First-principles data

Compound, Space group, Case, measured, Theory, Remark, Result
MoSTe, Cm, "sheet, 1 monolayer", -, DFT (LDA), doubtful, electron affinity 4.16 eV
indium gallium aluminum antimonide (InGaAlSb3), P3m1, "(11-20) slab, film thickness 8.9 Å", -, DFT-PBEsol, -, ionization energy 4.69 eV
C2SiZr, R3m, -, -, DFT-PBE, -, formation energy 0.00 eV per atom
zirconium titanium nitride (ZrTi2N3), P2/m, -, -, DFT-PBEsol, -, density of states within about 0.4 eV of the Fermi level 0.403 states/eV per atom
cubic barium titanium oxide, -, -, "band gap 3.41 eV (thermal gap from high-temperature equilibrium conductivity (above 600 C), conductivity minimum vs PO2)", DFT-PBEsol, -, calculated band gap 1.73 eV
MoAsF, R3m, "sheet, 2 layers", -, DFT (LDA), doubtful, ionization energy 6.04 eV
CGeSi2, Cm, "neutral germanium monovacancy (site 3 of 3), 36-atom simulation cell", -, DFT-PBE, -, density of states within about 0.4 eV of the Fermi level 0.159 states/eV per atom
tungsten rhenium oxide (WReO6), P4/mmm, "neutral rhenium monovacancy, 32-atom simulation cell", -, DFT-PBE, -, mean outward shift of the defect site's first shell of neighbours 0.060 Å; largest shift of a host atom 0.224 Å
Mo2S3Se3W, -, sheet, -, hybrid DFT (HSE06), doubtful, electron affinity 3.81 eV
Sc2Sb2SeS3Te2, -, sheet, -, DFT-PBE, doubtful, electron affinity 4.61 eV
Al2AsGaSb2(11-20), P3m1, film thickness 6.4 Å, -, DFT-PBE, -, electron affinity 4.76 eV
BiSbTe3, R3m, -, -, PBE+D3, -, volume 34.2 Å³ per atom
intermetallic MgZn(001), C2/m, film thickness 4.6 Å, -, DFT-PBE, -, work function 3.71 eV
scandium aluminum nitride (Sc3Al2N5), Immm, "(010) slab, film thickness 8.9 Å", -, DFT (r2SCAN), -, electron affinity 2.77 eV
intermetallic NiCu2Al(11-20), R-3m, film thickness 6.5 Å, -, DFT (r2SCAN), -, work function 4.50 eV
magnesium zinc telluride (MgZnTe2), R3m, "(11-20) slab, film thickness 4.4 Å", -, HSE06@PBE, -, calculated smallest direct gap 3.410 eV
MgO, Fm-3m, "(110) surface, 8.9 Å film", MgO (Fm-3m): surface energy 1.2 J/m² (298 K), SevenNet-l3i5 (machine-learned potential), -, surface energy 2.06 J/m²
As2Ga2In3P3, Cm, "neutral arsenic monovacancy (next to 1 Ga and 3 In), 30-atom simulation cell, with respect to the elemental phases", -, DFT-PBEsol, -, formation energy 1.89 eV
LaLuO3, P3m1, "(11-20) surface, 3.8 Å film", -, SevenNet-l3i5 (machine-learned potential), -, surface energy 0.83 J/m²
aluminum indium nitride (AlInN2), Cm, -, -, DFT (r2SCAN), doubtful: it includes the strain energy of another functional's geometry, formation energy -0.84 eV per atom
Mo2Se3Te, P-3m1, "neutral molybdenum monovacancy (next to 6 Se), 36-atom simulation cell", -, PBE+D3(BJ), "doubtful: the moment doesn't fit the electron count, so bands are partly filled on this k-mesh", net spin moment of the cell 0.751 μB; largest spin moment on one atom 0.093 μB
TiSi (titanium monosilicide), -, "(001) film, t ≈ 10 Å, outermost Si atoms replaced with Cu", -, DFT-PBEsol, -, density of states within about 0.2 eV of the Fermi level 0.896 states/eV per atom; spin polarisation near the Fermi level 6.94 %; largest spin moment on one atom 0.522 μB
C3Ge2Si5(100), C2, film thickness 15.3 Å, -, DFT-PBEsol, -, electron affinity 4.34 eV
ZrS2 (zirconium(IV) sulfide), P6_3/mmc, -, -, DFT (LDA), doubtful, density of states within about 0.2 eV of the Fermi level 0.224 states/eV per atom
GeN8Si5, Pm, "neutral hydrogen in an interstitial position, 28-atom simulation cell, with respect to the elemental phases", -, DFT-PBEsol, -, formation energy 2.88 eV
wurtzite-derived zinc silicon nitride(010), -, film thickness 9.5 Å, -, DFT-PBE, -, ionization energy 6.06 eV
Ag2GeS3, Cmc21, "(010) surface, 3.5 Å film", "bulk Ag2GeS3 (Cmc21): smallest direct gap 2.13 eV (powder, UV-vis diffuse reflectance)", HSE06@PBE, -, calculated smallest direct gap 2.620 eV
D03 GeMn3(110), -, film thickness 8.0 Å, -, PET-OMat-S (machine-learned potential), -, surface energy 1.88 J/m²
alpha-rhodium sesquioxide(0001), -, film thickness 9.3 Å, -, r2SCAN+D3(BJ), -, ionization energy 5.10 eV
ScInAlN3, P3m1, -, -, PW91, -, hole mass (harmonic mean over directions) 0.692 m_e
intermetallic AuGaAl, -, "(110) film, t ≈ 11 Å, outermost Al atoms replaced with In", -, r2SCAN+rVV10, -, density of states within about 0.2 eV of the Fermi level 0.306 states/eV per atom
rock-salt CdS, Fm-3m, "neutral Cd interstitial, 32-atom cell, S-rich", -, DFT-PBE, doubtful: it includes the strain energy of another functional's geometry, formation energy 3.78 eV